First-principles data

Task: estimate the HISS result for Cl substituting for O in Sr3CaIrO6 (R-3c) (1 in 24).
Answer: computed widest gap near the Fermi level 2.298 eV, computed gap between filled and empty levels 2.039 eV, net spin moment of the cell 3 μB and largest spin moment on one atom 0.629 μB

Task: estimate the vdW-DF2 result for a neutral hydrogen interstitial in Lu2Te3 (Fddd) (calculated in a cell of 40 atoms).
Answer: computed widest gap near the Fermi level 0.746 eV and computed gap between filled and empty levels 0.000 eV

Task: estimate the DD-r2SCANH result for Cs2TeO3 (P3).
Answer: computed widest gap near the Fermi level 6.267 eV and computed gap between filled and empty levels 6.267 eV

Task: estimate the PBEsol result for Ag4HgGe2S7 (Cc).
Answer: computed widest gap near the Fermi level 0.468 eV and computed gap between filled and empty levels 0.468 eV

Q: What does TASK give for CdBiS2Cl (C2/m)?
A: The computed widest gap near the Fermi level is 2.850 eV and the computed gap between filled and empty levels is 2.850 eV.

Task: estimate the SCAN0 result for In5Ga3P5Sb3 (P1).
Answer: computed widest gap near the Fermi level 1.329 eV and computed gap between filled and empty levels 1.329 eV

Task: estimate the AM05 result for Ir substituting for Ag in AgBC4N4 (P-43m) (1 in 4).
Answer: computed widest gap near the Fermi level 2.678 eV and computed gap between filled and empty levels 2.678 eV

Task: estimate the SCAN result for a neutral selenium-on-sulfur antisite in ordered Cs2S0.5Se0.5 (R-3m) (calculated in a cell of 24 atoms).
Answer: computed widest gap near the Fermi level 2.160 eV and computed gap between filled and empty levels 2.160 eV

Q: What does PBEsol give for a silicon-for-oxygen substitution (site 1 of 2) in hexagonal WO3 (P6/mmm) (Si doping level: 11.1%) (remark: doubtful: the moment doesn't fit the electron count, so bands are partly filled on this k-mesh)?
A: The computed widest gap near the Fermi level is 0.486 eV and the computed gap between filled and empty levels is 0.000 eV.
Measurements on WO3 (hexagonal, P6/mmm) find a band gap of 2.74 eV (nanostructure, UV-vis diffuse reflectance).

Task: estimate the SCAN+rVV10 result for a neutral mercury-on-sulfur antisite (next to 1 Hg and 3 Mg) in Mg2Hg2ZnS5 (Cm) (calculated in a cell of 30 atoms) (remark: doubtful: the cell isn't fully relaxed).
Answer: computed widest gap near the Fermi level 1.079 eV and computed gap between filled and empty levels 1.079 eV

Q: What does HSE06 give for a neutral native oxygen interstitial in Al2Ti2GeO9 (C2/m) (calculated in a cell of 56 atoms)?
A: The computed widest gap near the Fermi level is 4.013 eV and the computed gap between filled and empty levels is 4.013 eV.

Task: estimate the HSE06 result for a bromine-for-selenium substitution (site 2 of 2) in Mo4SSe2Te5 (Cm) (1 out of 4).
Answer: computed widest gap near the Fermi level 0.803 eV and computed gap between filled and empty levels 0.000 eV

Q: What does HSE06 give for a nickel-for-copper substitution in chalcopyrite CuAlSe2 (I-42d) (1 out of 16)?
A: The computed widest gap near the Fermi level is 2.221 eV, the computed gap between filled and empty levels is 2.221 eV, the net spin moment of the cell is 1 μB and the largest spin moment on one atom is 0.948 μB.
As measured, undoped CuAlSe2 (chalcopyrite, I-42d) has a band gap of 2.67 eV.

Task: estimate the GAM result for a neutral selenium-on-sulfur antisite (site 1 of 6) in Cd4Zn3S6Se (R3m) (calculated in a cell of 42 atoms).
Answer: computed widest gap near the Fermi level 1.050 eV and computed gap between filled and empty levels 1.050 eV

Q: What does MS0 give for a neutral calcium vacancy defect in CaMg2MnSe4 (Fmmm) (calculated in a cell of 32 atoms)?
A: The computed widest gap near the Fermi level is 0.611 eV and the computed gap between filled and empty levels is 0.602 eV.

Task: estimate the Hartree-Fock result for a neutral Te vacancy (site 1 of 3) in Ge6SSe2Te3 (P1) (24-atom cell) (remark: doubtful).
Answer: computed widest gap near the Fermi level 3.728 eV and computed gap between filled and empty levels 3.728 eV

Task: estimate the PBEsol+SOC result for Ta substituting for Y (site 2 of 2) in YInO3 (P63cm) (1 in 6).
Answer: computed widest gap near the Fermi level 1.704 eV and computed gap between filled and empty levels 0.000 eV
Experiment gives undoped YInO3 (P63cm) a band gap of 3.8 eV (powder, diffuse reflectance edge).

Q: What does DD-r2SCANH give for an antimony-for-molybdenum substitution in scheelite-type BaMoO4 (I41/a) (1 out of 8)?
A: The computed widest gap near the Fermi level is 5.071 eV, the computed gap between filled and empty levels is 1.478 eV, the net spin moment of the cell is 1 μB and the largest spin moment on one atom is 0.244 μB.
Measurements on undoped BaMoO4 (scheelite, I41/a) find an optical gap of 4.47 eV (powder, ball-milled 30 min at 850 rpm, crystallite size 27 nm, UV-Vis absorption).

Task: estimate the PBE0-1/3 result for a bismuth-for-copper substitution (site 1 of 2) in Cu3V2O8 (P21/c) (1 out of 6) (remark: not the ground state; doubtful).
Answer: computed widest gap near the Fermi level 2.832 eV
In the lab, Cu3V2O8 (phase not stated) shows a band gap of 2.0 eV (n-type, approximate).

Q: What does LDA give for a silicon-for-germanium substitution in NaGaGeS4 (I-4) (1 out of 4)?
A: The computed widest gap near the Fermi level is 2.747 eV and the computed gap between filled and empty levels is 2.747 eV.

Q: What does LDA give for a niobium-for-germanium substitution in MgGeO3 ilmenite (1 out of 8)?
A: The computed widest gap near the Fermi level is 3.790 eV and the computed gap between filled and empty levels is 0.000 eV.
In experiments on undoped MgGeO3 (Pbca), the optical gap is 5.68 eV (polycrystal, 295 K, diffuse reflectance).

Q: What does DD-PBE0 give for NaNb3O8 (Ibam)?
A: The computed widest gap near the Fermi level is 3.865 eV and the computed gap between filled and empty levels is 3.865 eV.

Q: What does AM05 give for RbTlS (R3m)?
A: The computed widest gap near the Fermi level is 1.532 eV and the computed gap between filled and empty levels is 1.532 eV.

Task: estimate the HSE06 result for a neutral hydrogen vacancy defect in a sheet of LuHCl (calculated in a cell of 24 atoms).
Answer: computed widest gap near the Fermi level 0.231 eV and computed gap between filled and empty levels 0.000 eV

Task: estimate the TM result for In3Al4P2As5 (P1).
Answer: computed widest gap near the Fermi level 1.404 eV and computed gap between filled and empty levels 1.404 eV

Task: estimate the HISS result for a neutral copper vacancy defect in CuFeI4 (C2) (calculated in a cell of 36 atoms).
Answer: computed widest gap near the Fermi level 1.938 eV, net spin moment of the cell 1 μB and largest spin moment on one atom 3.933 μB

Task: estimate the DD-RSH-CAM result for a platinum-for-vanadium substitution in zircon-type BiVO4 (1 out of 6) (remark: doubtful).
Answer: computed widest gap near the Fermi level 1.685 eV

Task: estimate the PBE0 result for a neutral barium vacancy defect in Ba2CuWO6 (I4/mmm) (calculated in a cell of 30 atoms) (remark: doubtful: the moment doesn't fit the electron count, so bands are partly filled on this k-mesh).
Answer: computed widest gap near the Fermi level 1.169 eV, computed gap between filled and empty levels 0.000 eV, net spin moment of the cell 2 μB and largest spin moment on one atom 0.736 μB

Q: What does HSE06 give for wolframite-type InVO4 (P2/c)?
A: The computed widest gap near the Fermi level is 3.041 eV and the computed gap between filled and empty levels is 3.041 eV.

Task: estimate the HSE06 result for a neutral S vacancy (site 3 of 6) in MgCdZn4S6 (P3m1) (36-atom cell).
Answer: computed widest gap near the Fermi level 2.533 eV and computed gap between filled and empty levels 2.533 eV

Q: What does HSEsol+SOC give for an iron-for-silicon substitution in chalcopyrite ZnSiP2 (I-42d) (1 out of 8)?
A: The computed widest gap near the Fermi level is 1.333 eV and the computed gap between filled and empty levels is 1.333 eV.
Experimentally, undoped ZnSiP2 (chalcopyrite, I-42d) has a band gap of 2.07 eV.

Task: estimate the r2SCAN50 result for a neutral indium vacancy defect (next to 1 N) in In3GaN2As2 (Cm) (calculated in a cell of 48 atoms) (remark: doubtful).
Answer: computed widest gap near the Fermi level 1.200 eV, computed gap between filled and empty levels 1.200 eV and net spin moment of the cell 1 μB